Calculated properties

LAK run on Ru2CuNi (space group Pmmm) finished: electronic density of states near the Fermi level (within about 0.2 eV) = 0.999 states/eV per atom, average electron speed at the Fermi level = 3.745 10⁵ m/s
DFT-PBE run on tetragonal RhAuPb4 (space group I422), -1.6% uniaxial strain along [110] finished: electronic density of states near the Fermi level (within about 0.2 eV) = 0.507 states/eV per atom, strain energy per atom = 1.161 meV atom⁻¹, uniaxial stress (+ tensile, − compressive) = -1.006 GPa
AM05 run on YIn3N4 (space group Pmmm) (remark: doubtful) finished: electronic density of states near the Fermi level (within about 0.2 eV) = 0.014 states/eV per atom
DFT-r2SCAN run on orthorhombic VWN2 (space group Pmm2), -2.4% uniaxial strain along [001] finished: electronic density of states near the Fermi level (within about 0.2 eV) = 0.458 states/eV per atom, average electron speed at the Fermi level = 4.132 10⁵ m/s, strain energy per atom = 10.84 meV atom⁻¹, uniaxial stress (+ tensile, − compressive) = -15.40 GPa
DFT-PBEsol run on Ca2N (space group R-3m) finished: electronic density of states near the Fermi level (within about 0.2 eV) = 0.300 states/eV per atom, average electron speed at the Fermi level = 4.590 10⁵ m/s, directionally averaged bare plasma frequency = 2.744 eV, intraband plasma frequency ωp (E ∥ ab) = 3.299 eV, Drude plasma energy ħω_p along the c axis = 0.904 eV, orientationally averaged ρλ figure of merit = 32.48 10⁻¹⁶ Ω m² [experimental value: plasma energy 2.78 eV (Drude-Lorentz fit to reflectivity)]
revPBE run on WNb3 (space group P4/mmm), +1.6% biaxial strain in the (100) plane, other dimensions held finished: electronic density of states near the Fermi level (within about 0.2 eV) = 1.210 states/eV per atom, strain energy per atom = 12.22 meV atom⁻¹, mean biaxial stress (tension positive) = 6.192 GPa
DFT-PBEsol run on tetragonal IrPtNiAl3 (space group P4mm) finished: electronic density of states near the Fermi level (within about 0.2 eV) = 0.312 states/eV per atom, directionally averaged bare plasma frequency = 5.289 eV, intraband plasma frequency ωp (E ∥ ab) = 5.386 eV, Drude plasma energy ħω_p along the c axis = 5.092 eV, orientationally averaged ρλ figure of merit = 12.71 10⁻¹⁶ Ω m², bulk resistivity × MFP, basal plane = 11.72 10⁻¹⁶ Ω m²
DFT-r2SCAN run on tetragonal cadmium metal (Cd) (space group I4/mmm) finished: electronic density of states near the Fermi level (within about 0.2 eV) = 0.299 states/eV per atom, average electron speed at the Fermi level = 14.44 10⁵ m/s, VRH shear modulus G = 11.55 GPa, Hill Young's modulus EH = 32.28 GPa, second-order elastic constant C11 = 50.26 GPa, second-order elastic constant C12 = 48.40 GPa [experimental value: Cd (P63/mmc): shear modulus 23 GPa (static); Cd (close-packed hexagonal, P63/mmc): Young's modulus 55 GPa]